Calculations on the (001) surface of NaMgF$_3$ (Pnma) (5.3 Å film) with PBEsol+D3(BJ) yield an E$_{vac}$ − E$_{CBM}$ of 2.0 eV. Calculations on the (11$\bar{2}$0) surface of PtSTe (P3m1) (5.8 Å film) with LDA (remark: doubtful) yield an electronic DOS in a window of about ±0.2 eV centered on the Fermi energy of 0.293 states/eV per atom. With r2SCAN, we obtain for the neutral Al vacancy in Zr$_2$AlC MAX phase (P6$_3$/mmc) (32-atom cell) a mean outward relaxation of the nearest neighbours around the defect of -0.002 Å and a maximum displacement of a host atom from its unrelaxed position of 0.189 Å. As measured, SrFeO2 (P4/mmm) has an ordered moment of 3.6 μB (for Fe, at 10 K, by neutron diffraction, on a powder). Calculations on SrFeO2 (P4/mmm) with PBEsol yield an electronic DOS in a window of about ±0.4 eV centered on the Fermi energy of 0.464 states/eV per atom, a degree of spin polarisation around E$_F$ of -61.54 % and a maximum local spin moment of 2.780 μB. Calculations on a Br-on-S substitution in Hf$_2$SSe$_3$ (P3m1) (1 in 4) with PBE+D3(BJ) yield a substitutional energy of 0.4 eV. Calculations on the (100) surface of InGa$_2$N$_3$ (Cmc2$_1$) (9.9 Å film) with revPBE+D3(BJ) yield an E$_{vac}$ − E$_{CBM}$ of 4.6 eV. Calculations on a Ni-on-Cu substitution in MoSi2-type Hf$_2$Cu (under -0.8% of biaxial strain in the (001) plane, 1 in 9) with PBEsol yield a substitutional energy of -0.5 eV. Calculations on the (11$\bar{2}$0) surface of In$_2$PSb (P3m1) (8.7 Å film) with PBE yield an ionization potential of 4.9 eV. Calculations on the (010) surface of AgCuS (Cmcm) (10.1 Å film) with r2SCAN yield an average nearest-neighbor distance of 2.268 Å, a film thickness (nucleus to nucleus) of 9.392 Å and a minimum nearest-neighbour distance of 2.115 Å. With r²SCAN+D3(BJ), we obtain for a neutral Li interstitial in Sn3PtSe8 (P2/m) (24-atom cell, from the pure elements) a formation energy E$_f$ of -1.6 eV. With LDA, we obtain for Cs$_3$KAg$_4$O$_4$ (Imm2) (remark: doubtful) a hole conductivity effective mass (directional harmonic mean) of 2.728 mₑ. Calculations on LuLaB8 (Pmc21) with LDA (remark: doubtful: it includes the strain energy of another functional's geometry) yield an enthalpy of formation of -0.6 eV atom⁻¹. Calculations on a 2D sheet of Sn$_3$GeSe$_4$ (Cm) (2 layers) with LDA (remark: doubtful) yield an E$_{vac}$ − E$_{CBM}$ of 3.9 eV. Calculations on BaCaSr$_2$Zr$_4$O$_{12}$ (Imm2) with MACE-MPA-0 (machine-learned potential) yield a highest zone-center phonon frequency of the computed cell of 776.7 cm⁻¹. With PET-OMat-S+D3(BJ) (machine-learned potential), we obtain for a 2D sheet of InGaSeTe (Cm) (1 layer) an enthalpy of formation of -0.3 eV atom⁻¹. With r²SCAN+D3(BJ), we obtain for NaScZn$_4$N$_4$ (P2/m) an electron band mass of 0.18 mₑ. Calculations on a F-on-O substitution (3-fold site) in SnSiO$_4$ (Cmmm) (1 in 16) with PBEsol (remark: doubtful) yield a substitutional energy of 1.5 eV. Calculations on a B-on-Si substitution in sinoite (Si$_2$N$_2$O) (1 in 12) with PET-OMat-S+D3(BJ) (machine-learned potential) yield a substitutional energy of 2.0 eV. Measurements on BaO (Fm-3m) find a smallest direct gap of 3.98 eV (NaCl type, single crystal, 2 K, direct gap at X point). Calculations on NaCl-type BaO with LAK yield a calculated lowest direct bandgap of 2.355 eV. With LAK, we obtain for a B-on-C substitution in rocksalt GeC (1 in 16) an electronic DOS in a window of about ±0.4 eV centered on the Fermi energy of 0.312 states/eV per atom. Calculations on the (010) surface of MgCdZn2O4 (Amm2) (4.0 Å film) with revTPSS (remark: doubtful: it includes the strain energy of another functional's geometry) yield a surface formation energy of 2.6 J/m². Calculations on Ni$_2$TiO$_4$ (Fd$\bar{3}$m) with LDA yield a calculated E$_{gap}$ of 0.6 eV. Calculations on the (0001) surface of hexagonal close-packed Ru (8.5 Å film) with PBEsol yield an electronic DOS in a window of about ±0.2 eV centered on the Fermi energy of 1.206 states/eV per atom. With PBEsol, we obtain for Ti substituting for Sc (site 2 of 3) in Sc5AlN6 (P2/m) (1 in 10) a calculated HOMO-LUMO gap of 0.000 eV.